Calculations on SrCuBr4 [I4/mcm] with PBEsol+DMFT yield a largest persistent d-electron local moment in the paramagnet of 0.048 μ_B, a highest instantaneous on-site magnetic moment of the d electrons of 0.338 μ_B and a m*/m_band of 1.010.

With r²SCAN, we obtain for α-NaFeO2-type SrHfN2 [R-3m] a mass density of 8.586 g/cm3, an average distance from each atom to its closest neighbor of 2.345 angstrom, an a-axis length of 3.336 angstrom, a unit-cell edge length c of 17.71 angstrom and an average distance from the Sr site to its 6 nearest neighbors of 2.627 angstrom. As measured, SrHfN2 (R-3m) has a = 3.345, c = 17.678 Å (powder X-ray diffraction).